First-principles data

DFT (PBEsol) gives NiSeO3 (nickel selenite) (Pnma) (-4.5% equibiaxial strain in (001)) (remark: not the ground state) a hole effective mass (harmonic mean over directions) of 1.618 m0, a largest on-site spin moment of 1.566 μ_B, a strain energy Es of 26.45 meV/atom and an avg. in-plane stress (+ = tension) of -9.500 GPa. In experiments on unstrained NiSeO3 (Pnma), the ordered moment is 2.11 μB (for Ni, 2.3 K, neutron powder diffraction).